Calculated properties

Task: estimate the SevenNet-0 (machine-learned potential) result for In₂O₂Te [No. 139] (remark: without LO-TO splitting).
Answer: highest optical phonon frequency at Γ 462 cm-1

Q: What does SevenNet-0 (machine-learned potential) give for cesium hexafluorobromate (CsBrF₆) [No. 166]?
A: The mean atomic volume is 22 Å³/atom.
In the lab, CsBrF6 (R-3) shows a volume of 17.48 Å³/atom (diffraction).

Task: estimate the PBEsol result for CoTi₅Zn₄ [No. 123].
Answer: lowest q = 0 optical phonon frequency ν_opt (minus sign if imaginary) 54.40 cm-1

Q: What does MACE-MPA-0 (machine-learned potential) give for ordered MgSnP₀.₅As₁.₅ [No. 9]?
A: The aggregate shear-wave velocity V_S is 1.854 km/s and the Debye temperature (elastic) is 205.9 K.

Task: estimate the r2SCAN result for Au5Al2 [I4/mmm] (at 2.5 GPa).
Answer: reflectance at 589 nm 66.80 %, extinction coefficient κ (λ = 589 nm) 3.656, refractive index n (λ = 193 nm) 1.476 and extinction coefficient κ (λ = 193 nm) 1.449

Q: What does optPBE-vdW give for Ni₃Pt₄Sn [No. 139] (opposite spins on successive (110) layers)?
A: The magnetization M is 0.0 μ_B/atom.

Q: What does r2SCAN give for Ba₂MgO₆U [No. 225] (biaxial ε_∥ = +1%, (111) plane) (remark: without LO-TO splitting)?
A: The highest optical phonon frequency at Γ is 741 cm-1.
Experimentally, unstrained Ba2MgO6U (Fm-3m) has a highest zone-centre phonon of 753 cm⁻¹ (powder, Raman).

Q: What does PBEsol give for BaF₆Mn₂ [No. 162] (remark: doubtful)?
A: The reciprocal of the direction-averaged inverse hole effective mass is 6.785 m_e.

Q: What does PBEsol give for RhCo3Ag3Cu [P-4m2] (-2.25% biaxial strain in the (110) plane)?
A: The strain component in the direction normal to (110) is 2.570 %.

Task: estimate the r2SCAN result for Sc3C2 [P-3m1].
Answer: unit-cell edge length a 3.366 Å, lattice parameter c 8.483 Å, mass per unit volume 3.170 g cm⁻³ and average nearest-neighbor distance 2.242 Å

Q: What does PET-OMat-S (machine-learned potential) give for PtRh₅ [No. 189]?
A: The C44 is 47.32 GPa, the Poisson's ratio (Hill) is 0.359, the aggregate compressional wave velocity V_P is 5.109 km/s, the aggregate shear-wave velocity V_S is 2.397 km/s and the Debye temperature (elastic) is 330.5 K.

Task: estimate the PBEsol result for Co₆Fe₅Mn [No. 65] (remark: doubtful).
Answer: lowest q = 0 optical phonon frequency ν_opt (minus sign if imaginary) 141.2 cm-1